Benchmark for LaNi2Al3 (Cmcm)

Volume: calculated: DFT-PBE 17.16 Å³/atom; DFT-r2SCAN 16.84 Å³/atom | lab: 17.06 Å³/atom (diffraction)